FeCuP [P4/nmm] / DFT (PBEsol) / theoretical bandgap: 0.00 eV
Lu4 S3 Te3 [Pm] / HSE06 hybrid DFT / theoretical bandgap: 1.53 eV
Al1 Ba2 Nb1 O6 [P4/mmm] / mBJ / theoretical bandgap: 1.30 eV
2H-MoTe<sub>2</sub>, under uniaxial strain of +1% in the [11-20] direction / HSE06 hybrid DFT / theoretical bandgap: 1.18 eV [measured: unstrained MoTe2 (P63/mmc): band gap = 1.0 eV (indirect, bulk)]
S6 Sn3 Te2 Zr1 [P3m1] / HSE06+D3(BJ) / theoretical bandgap: 0.00 eV
Ga2 S1 Te2 [I4<sub>1</sub>md] / DD-PBE0 / theoretical bandgap: 1.85 eV
Ag3 Au1 Ti2 [P4mm] / HSE06 hybrid DFT / theoretical bandgap: 0.00 eV
Au1 Si1 Sr1 [P6<sub>3</sub>/mmc] / DFT (PBEsol) / theoretical bandgap: 0.00 eV
Au1 C2 Rb1 [P4/mmm] / evGW0@r2SCAN / theoretical bandgap: 3.88 eV
Cu2 Ti3 W1 [P4/mmm] / HSE06 hybrid DFT / theoretical bandgap: 0.00 eV
LaPdPb2Si [I4mm] / DFT (PBEsol) / theoretical bandgap: 0.00 eV
Ag2 Cd1 S1 Si1 Te3 [Cm] / B3LYP / theoretical bandgap: 1.23 eV
Ge1 In3 [I4/mmm] / HSE06 hybrid DFT (remark: doubtful: it relaxed to a cell whose proportions differ from the given one's by over 8%) / theoretical bandgap: 0.00 eV
CdPb5Se6 [C2/m] / HSE06 hybrid DFT / theoretical bandgap: 1.11 eV
S1 Se1 Te2 Ti2 [P3m1] / HSEsol / theoretical bandgap: 0.00 eV
Ni8SnGe [C2/m] / PBEsol+DMFT / theoretical bandgap: 0.00 eV
GaAl2P3 [I-4m2], +2% biaxial strain in the (001) plane, other dimensions held / DD-r2SCANH / theoretical bandgap: 2.38 eV
Cs2AuH5 [I4mm] / HSE06 hybrid DFT / theoretical bandgap: 2.28 eV
O6 V2 Zn1 [C2], [010]–[001] shear strain: +3.6% / N12-SX / theoretical bandgap: 4.05 eV [measured: unstrained O6 V2 Zn1 (C2/m): band gap = 2.09 eV (powder, diffuse reflectance)]
Pb2 Rh1 [I4/mcm], fixed RhSn<sub>2</sub> cell / HISS / theoretical bandgap: 0.00 eV [measured: unstrained Pb2 Rh1 (C16, I4/mcm): band gap = 0 eV (a metal, no gap)]
Ba1 F1 Ni1 P1 [P4/nmm], (001) biaxial strain, ε = +1.6% / r2SCAN meta-GGA / theoretical bandgap: 0.00 eV
WCu3Al4 [Cmmm] / r2SCAN meta-GGA / theoretical bandgap: 0.00 eV
Al5 Ga1 P6 [P-4m2], at 2 GPa / GW (G0W0 from HSE06) / theoretical bandgap: 2.44 eV
Al1 N6 Sc4 Y1 [Amm2] / r2SCAN+rVV10 / theoretical bandgap: 0.56 eV
Na1 Nb1 O3 [R3m] / HSE06 hybrid DFT / theoretical bandgap: 3.79 eV [measured: Na1 Nb1 O3 (Pbcm): band gap = 3.48 eV]
Cl3 Co1 Tl1 [P6<sub>3</sub>/mmc], (10-10) biaxial strain, ε = -2.4% / DFT (PBEsol) / theoretical bandgap: 0.00 eV
Fe1 Ga12 Ru3 [Amm2], (001) biaxial strain, ε = +3.6% / evGW0@r2SCAN / theoretical bandgap: 0.22 eV
Cs4 Ge1 S6 Si1 [Cm] / HISS / theoretical bandgap: 4.12 eV
Si5 Sn1 [I-4m2], under uniaxial strain of +3.6% in the [110] direction / r2SCANh / theoretical bandgap: 0.75 eV
As2 Pb1 Zn1 [R3m], fixed ZnSnAs<sub>2</sub> cell / HSE06 hybrid DFT / theoretical bandgap: 0.00 eV
C6 Mo1 Nb1 Ta4 [P3m1] / HSE06 hybrid DFT / theoretical bandgap: 0.00 eV
Al2 Cs2 P2 S1 [C2/m], +2% (001) biaxial strain, out-of-plane dimension fixed / HSE06 hybrid DFT / theoretical bandgap: 2.59 eV